First-principles data

r²SCAN shifted to the HSE06 gap run on Ag₂TaNbO₆ (P4/mmm, tetragonal) finished: refractive index in the long-wavelength limit = 2.34, ion-clamped dielectric constant = 5.50, n at 589 nm = 2.46, long-wavelength birefringence = 0.001, Δn(589 nm) = 0.003, Abbe number Vd = 15
r²SCAN+U shifted to the HSE06 gap run on Li₂CaNiF₆ (R3, rhombohedral) finished: refractive index in the long-wavelength limit = 1.46, ion-clamped dielectric constant = 2.12, n at 589 nm = 1.47, long-wavelength birefringence = 0.006, Δn(589 nm) = 0.006, Abbe number Vd = 90
r²SCAN+U shifted to the HSE06 gap run on CsYbCoO₃ (Cmcm, orthorhombic) finished: refractive index in the long-wavelength limit = 1.80, ion-clamped dielectric constant = 3.26, n at 589 nm = 1.84, long-wavelength birefringence = 0.110, Δn(589 nm) = 0.128, Abbe number Vd = 31
r²SCAN shifted to the HSE06 gap run on SrAl2Si2O8 (P21/c) finished: refractive index in the long-wavelength limit = 1.56, ion-clamped dielectric constant = 2.44, n at 589 nm = 1.57, long-wavelength birefringence = 0.007, Δn(589 nm) = 0.007, Abbe number Vd = 77; vs expt.: SrAl2Si2O8 (C2/c): refractive index 1.5871 (at 589 nm, greatest principal value, immersion)
r²SCAN shifted to the HSE06 gap run on Ba₄Nb₂TcO₁₂ (R3m, rhombohedral) finished: refractive index in the long-wavelength limit = 2.31, ion-clamped dielectric constant = 5.32, n at 589 nm = 2.08, long-wavelength birefringence = 0.234, Δn(589 nm) = 0.213, direct absorption onset at α = 1 μm⁻¹ = 1.62 eV
r²SCAN+rVV10 shifted to the HSE06 gap run on CsZn2ScBr8 (R-3) finished: refractive index in the long-wavelength limit = 1.91, ion-clamped dielectric constant = 3.65, n at 589 nm = 1.97, long-wavelength birefringence = 0.008, Δn(589 nm) = 0.010, Abbe number Vd = 22
r²SCAN+rVV10 shifted to the HSE06 gap run on C₁₆H₁₄CuO₆ (P2₁/c, monoclinic) finished: refractive index in the long-wavelength limit = 1.71, ion-clamped dielectric constant = 2.92, n at 589 nm = 1.74, long-wavelength birefringence = 0.152, Δn(589 nm) = 0.169, Abbe number Vd = 34
r²SCAN+rVV10 shifted to the HSE06 gap run on Hf(H₂PO₄)(PO₄)·2H₂O (P2₁, monoclinic) finished: refractive index in the long-wavelength limit = 1.56, ion-clamped dielectric constant = 2.43, n at 589 nm = 1.57, long-wavelength birefringence = 0.022, Δn(589 nm) = 0.023, Abbe number Vd = 67
r²SCAN shifted to the HSE06 gap run on Sr₂PrSbO₆ (P2₁/c, monoclinic) finished: refractive index in the long-wavelength limit = 1.88, ion-clamped dielectric constant = 3.55, n at 589 nm = 1.91, long-wavelength birefringence = 0.014, Δn(589 nm) = 0.015, Abbe number Vd = 44
r²SCAN+U+rVV10 shifted to the HSE06 gap run on CsPb₂MnCl₈ (P-1, triclinic) finished: refractive index in the long-wavelength limit = 1.94, ion-clamped dielectric constant = 3.77, n at 589 nm = 2.04, long-wavelength birefringence = 0.103, Δn(589 nm) = 0.168, direct absorption onset at α = 1 μm⁻¹ = 2.37 eV
r²SCAN shifted to the HSE06 gap run on Cs₂Li₂B₂P₄O₁₅ (P-1, triclinic) finished: refractive index in the long-wavelength limit = 1.56, ion-clamped dielectric constant = 2.42, n at 589 nm = 1.57, long-wavelength birefringence = 0.012, Δn(589 nm) = 0.012, Abbe number Vd = 86
r²SCAN+U shifted to the HSE06 gap run on Mn₃Pa₂O₈ (C2/m, monoclinic) finished: refractive index in the long-wavelength limit = 2.18, ion-clamped dielectric constant = 4.74, n at 589 nm = 2.30, long-wavelength birefringence = 0.068, Δn(589 nm) = 0.091, direct absorption onset at α = 1 μm⁻¹ = 2.71 eV
r²SCAN shifted to the HSE06 gap run on Na6OSe2 (P-3m1) finished: refractive index in the long-wavelength limit = 1.96, ion-clamped dielectric constant = 3.86, n at 589 nm = 2.09, long-wavelength birefringence = 0.027, Δn(589 nm) = 0.012, direct absorption onset at α = 1 μm⁻¹ = 2.57 eV
r²SCAN shifted to the HSE06 gap run on RbAg₂ZnF₅ (Immm, orthorhombic) finished: refractive index in the long-wavelength limit = 1.61, ion-clamped dielectric constant = 2.59, n at 589 nm = 1.63, long-wavelength birefringence = 0.014, Δn(589 nm) = 0.015, Abbe number Vd = 50
r²SCAN+rVV10 shifted to the HSE06 gap run on Cs₃Ho₃PuS₈ (R-3m, rhombohedral) finished: refractive index in the long-wavelength limit = 2.15, ion-clamped dielectric constant = 4.64, n at 589 nm = 2.37, long-wavelength birefringence = 0.161, Δn(589 nm) = 0.358, direct absorption onset at α = 1 μm⁻¹ = 2.14 eV
r²SCAN+rVV10 shifted to the HSE06 gap run on Mg₃MnTe₄ (P-4m2, tetragonal) finished: refractive index in the long-wavelength limit = 2.28, ion-clamped dielectric constant = 5.19, n at 589 nm = 2.41, long-wavelength birefringence = 0.017, Δn(589 nm) = 0.028, Abbe number Vd = 13
r²SCAN+rVV10 shifted to the HSE06 gap run on C₁₅H₁₄BrCuN₃O₂ (P-1, triclinic) finished: refractive index in the long-wavelength limit = 1.71, ion-clamped dielectric constant = 2.94, n at 589 nm = 1.75, long-wavelength birefringence = 0.241, Δn(589 nm) = 0.266, Abbe number Vd = 29
r²SCAN shifted to the HSE06 gap run on K₃PtIn₃O₈ (R-3m, rhombohedral) finished: refractive index in the long-wavelength limit = 1.93, ion-clamped dielectric constant = 3.74, n at 589 nm = 1.98, long-wavelength birefringence = 0.145, Δn(589 nm) = 0.165, Abbe number Vd = 26
r²SCAN shifted to the HSE06 gap run on lithium niobate-type ZnGeO₃ finished: refractive index in the long-wavelength limit = 1.97, ion-clamped dielectric constant = 3.88, n at 589 nm = 2.00, long-wavelength birefringence = 0.025, Δn(589 nm) = 0.024, Abbe number Vd = 41
r²SCAN shifted to the HSE06 gap run on RhSbS (P2₁3, cubic) finished: refractive index in the long-wavelength limit = 3.97, ion-clamped dielectric constant = 15.8, n at 589 nm = 5.48, direct absorption onset at α = 1 μm⁻¹ = 1.82 eV, calculated onset–gap separation (E_onset − E_gap) = 0.32 eV, direct absorption onset at α = 10 μm⁻¹ = 1.91 eV
r²SCAN shifted to the HSE06 gap run on Ba₄Nb₂TeO₁₂ (R3m, rhombohedral) finished: refractive index in the long-wavelength limit = 2.05, ion-clamped dielectric constant = 4.21, n at 589 nm = 2.10, long-wavelength birefringence = 0.086, Δn(589 nm) = 0.094, Abbe number Vd = 32
r²SCAN shifted to the HSE06 gap run on Ba₆EuCl₂F₁₂ (P-6, hexagonal) finished: refractive index in the long-wavelength limit = 1.59, ion-clamped dielectric constant = 2.52, n at 589 nm = 1.60, long-wavelength birefringence = 0.004, Δn(589 nm) = 0.005, Abbe number Vd = 64
r²SCAN+rVV10 shifted to the HSE06 gap run on WMo₂Se₄S₂ (P3m1, trigonal) finished: refractive index in the long-wavelength limit = 3.47, ion-clamped dielectric constant = 12.0, n at 589 nm = 4.38, long-wavelength birefringence = 0.763, Δn(589 nm) = 1.657, direct absorption onset at α = 1 μm⁻¹ = 1.91 eV
r²SCAN+U shifted to the HSE06 gap run on FeMoSbO₆ (P4₂nm, tetragonal) finished: refractive index in the long-wavelength limit = 2.41, ion-clamped dielectric constant = 5.79, n at 589 nm = 2.75, long-wavelength birefringence = 0.039, Δn(589 nm) = 0.206, direct absorption onset at α = 1 μm⁻¹ = 2.00 eV